DFT results

Task: estimate the PBE+U result for Cr2Ti2O7 (space group C2/m, monoclinic).
Answer: magnetic moment 0.00 μB per atom

Task: estimate the hybrid DFT (HSE06) result for CaPbHfTiO6 (space group Pm, monoclinic) (remark: doubtful: the cell's symmetry or starting geometry may have kept it from a lower structure).
Answer: computed band gap 4.27 eV

Task: estimate the PBE+U result for suzukiite (BaVSi2O7).
Answer: computed gap between filled and empty bands at the mesh's k-points, which can be wider than the band gap (0 if under 0.1 eV) 2.88 eV

Q: What does PET-OMat-S (machine-learned potential) give for YSc2AlN4 (space group I4/mmm, tetragonal) (remark: without LO-TO splitting)?
A: The highest zone-center phonon is 538 cm⁻¹.

Task: estimate the DFT (r2SCAN) result for Ca2NiReO6 (space group I4/m, tetragonal).
Answer: largest spin moment on one atom 1.690 μB

Task: estimate the DFT (r2SCAN) result for rock-salt LiCl (space group Fm-3m) (-2% uniaxial strain along [111]) (remark: doubtful).
Answer: lattice constant a 5.098 Å, mean distance to the nearest neighbour 2.549 Å, shortest distance from Cl to its first shell of neighbours 2.549 Å and longest distance from Cl to its first shell of neighbours 2.549 Å
Measurements on unstrained LiCl (rock-salt (B1), Fm-3m) find a = 5.13 Å (298 K).

Task: estimate the DFT (PBEsol) result for MnFeAl2Sn2 (space group P-4m2, tetragonal) (-1.2% equibiaxial strain in (001)).
Answer: volume 16.3 Å³ per atom

Q: What does rSCAN give for TiBiFe2O6 (space group R3, rhombohedral) (remark: doubtful: it includes the strain energy of another functional's geometry)?
A: The formation energy is -1.98 eV per atom.

Q: What does MACE-MPA-0 (machine-learned potential) give for Co5AgCu2 (space group Pm, monoclinic) (+1.6% equibiaxial strain in (100))?
A: The energy relative to the unstrained cell is 4.671 meV/atom and the mean in-plane stress, positive in tension is 3.751 GPa.

Task: estimate the PET-OMat-S (machine-learned potential) result for cubic lanthanum aluminium oxide (space group Pm-3m, cubic) (-1% equibiaxial strain in (111)).
Answer: volume 10.9 Å³ per atom
In the lab, unstrained LaAlO3 (Pm-3m) shows a volume of 11.08 Å³/atom (diffraction).

Q: What does DFT (r2SCAN) give for a sheet of NaGaTe2 (remark: doubtful)?
A: The density of states within about 0.2 eV of the Fermi level is 0.282 states/eV per atom.

Task: estimate the DFT-LDA result for InGaSe2 (space group R3m, rhombohedral).
Answer: shear modulus (Hill average) 17.99 GPa, Young's modulus (Hill average) 45.11 GPa, elastic constant C11 84.62 GPa, elastic constant C12 24.93 GPa and elastic constant C13 13.61 GPa

Task: estimate the PET-OMat-S+D3(BJ) (machine-learned potential) result for Ga2SeS (space group P63mc, hexagonal).
Answer: lowest optical phonon at the zone centre (negative if imaginary) 19.82 cm⁻¹

Q: What does PET-MAD-S 1.6 (machine-learned potential) give for Ga2TeSe (space group P4/mbm, tetragonal)?
A: The highest zone-centre vibration of the computed cell is 261.5 cm⁻¹ and the energy relative to the Fmmm order is -6.953 meV/atom.

Q: What does DFT (PBEsol) give for LuIn2Bi2As (space group P-6m2, hexagonal) (under an applied pressure of 1 GPa)?
A: The density of states within about 0.2 eV of the Fermi level is 0.064 states/eV per atom.

Q: What does PET-OMAD-S (machine-learned potential) give for CuAu-ordered GaAlN2 (space group P-4m2, tetragonal)?
A: The volume is 10.9 Å³ per atom.

Task: estimate the PET-OMAD-S (machine-learned potential) result for KNa2Cl3 (space group Immm, orthorhombic) (uniaxial strain ε = +2% along [100]).
Answer: energy relative to the unstrained cell 0.869 meV/atom and uniaxial stress, positive in tension 0.558 GPa

Q: What does HSEsol give for Sn2SSe (space group Pmn21) (+2% biaxial strain in the (010) plane)?
A: The computed smallest direct gap is 1.402 eV.

Task: estimate the B3LYP result for Al2AsP (space group P-4m2, tetragonal).
Answer: computed smallest direct gap 2.828 eV

Task: estimate the DFT-LDA result for MnCoPt3Ni3 (space group P-4m2) (-2.25% biaxial strain in the (001) plane).
Answer: magnetic moment 0.03 μB per atom

Task: estimate the SevenNet-l3i5 (machine-learned potential) result for Sn2TaNb3Ge4Sb2 (space group I4mm, tetragonal) (remark: without LO-TO splitting).
Answer: highest zone-center phonon 284 cm⁻¹

Q: What does rVV10 give for B2NSb (space group P-6m2)?
A: The density is 3.992 g/cm³, the mean distance to the nearest neighbour is 1.944 Å, the lattice constant a is 3.368 Å, the lattice constant c is 6.664 Å and the mean distance from the Sb site to its 3 nearest neighbours is 1.944 Å.

Task: estimate the DFT (PBEsol) result for MnFe2Ni3 (space group Pmmm) (-3.6% biaxial strain in the (100) plane).
Answer: density of states within about 0.2 eV of the Fermi level 1.090 states/eV per atom, spin polarisation near the Fermi level 22.43 %, largest spin moment on one atom 2.315 μB and mean in-plane stress, positive in tension -17.85 GPa

Task: estimate the DFT (r2SCAN) result for YPtBi (space group F-43m) (+1.6% uniaxial strain along [001]).
Answer: volume 25.2 Å³ per atom